DFT results

Compound & Space group & Functional & Cell volume per atom [Å³ per atom] & experiment \\
\hline
Li-Hf-Pt-Al compound LiHfPtAl & F$\bar{4}$3m & DFT-r2SCAN & 15.6 & - \\
Zr$_{2}$PbC MAX phase & - & DFT-r2SCAN & 18.7 & - \\
scandium niobium carbide (Sc$_{6}$Nb$_{3}$C$_{8}$) & P1 & DFT-r2SCAN & 13.0 & - \\
magnesium sulfide & P6$_{3}$/mmc & r2SCAN+rVV10 & 17.5 & MgS (Fm-3m): volume = 17.61 Å³/atom (diffraction) \\
titanium ruthenium germanide (Ti$_{9}$Ru$_{15}$Ge$_{8}$) & P4$_{2}$/nnm & DFT-r2SCAN & 13.9 & - \\
manganese oxide (Mn$_{7}$O$_{8}$) & Fm$\bar{3}$m & DFT-HSE06 & 11.2 & - \\
Hf2InN & P63/mmc & DFT-r2SCAN & 16.7 & - \\
NaLiMgZn$_{2}$Sn$_{2}$S$_{8}$ & P$\bar{4}$ & DFT-r2SCAN & 23.2 & - \\
In$_{17}$Mo$_{2}$TcSbO$_{36}$ & P1 & DFT-r2SCAN & 12.2 & - \\
lanthanum neodymium bismuth oxide (LaNd$_{6}$BiO$_{12}$) & R$\bar{3}$ & r2SCAN+rVV10 & 17.3 & - \\
Ir2SnSi2 & I4/mmm & r2SCAN+rVV10 & 16.5 & - \\
Al23O7 & P3m1 & DFT-PBEsol & 13.4 & - \\
GdSn$_{22}$SbO$_{48}$ & Cm & DFT-r2SCAN & 12.2 & - \\
Lu6Hf3N10 & Cmc21 & DFT-r2SCAN & 12.8 & - \\
sodium gallium oxide (Na$_{3}$GaO$_{3}$) & P2$_{1}$/c & DFT-r2SCAN & 12.9 & - \\
RuSO4 & Cmcm & DFT-HSE06 & 11.3 & - \\
Ba$_{3}$Y$_{2}$Zr$_{2}$Si$_{16}$N$_{28}$ & Pm & DFT-r2SCAN & 11.9 & - \\
lanthanum yttrium oxide (La$_{2}$YO$_{4}$) & R$\bar{3}$m & DFT-r2SCAN & 15.9 & - \\
chlorargyrite (silver chloride) & - & r2SCAN+rVV10 & 20.8 & volume = 21.33 Å³/atom (diffraction) \\
zinc silicon nitride & Pmc2$_{1}$ & DFT-HSE06 & 10.3 & - \\
barium copper sulfide (Ba$_{2}$CuS$_{3}$) & Immm & r2SCAN+rVV10 & 26.5 & - \\
scandium monosulfide & R3m & DFT-r2SCAN & 17.9 & ScS (Fm-3m): volume = 17.23 Å³/atom (diffraction) \\
Fe-Pt compound Fe$_{17}$Pt$_{2}$ & I4/mmm & DFT-r2SCAN & 12.2 & - \\
LiB$_{6}$C & Amm2 & r2SCAN+rVV10 & 7.6 & - \\
Bi14SnTcAs8S12 & P3m1 & r2SCAN+rVV10 & 25.8 & - \\
Hf2GeSiO8 & C2/m & DFT-r2SCAN & 11.2 & - \\
Y$_{7}$As$_{3}$Se$_{6}$ & P$\bar{3}$1m & r2SCANh & 27.4 & - \\
tungsten sulfoselenide & P$\bar{6}$m2 & DFT-r2SCAN & 20.4 & - \\
yttrium cobalt platinum boride (Y$_{12}$Co$_{35}$PtB$_{24}$) & Cmmm & DFT-r2SCAN & 10.8 & - \\
monoclinic nickel diphosphide & - & DFT-r2SCAN & 14.7 & volume = 14.50 Å³/atom (diffraction) \\
Cs$_{3}$Bi$_{7}$O$_{9}$Te$_{3}$ & P$\bar{3}$ & DFT-r2SCAN & 29.5 & - \\
Ni9O14 & P-1 & r2SCAN+U & 10.2 & - \\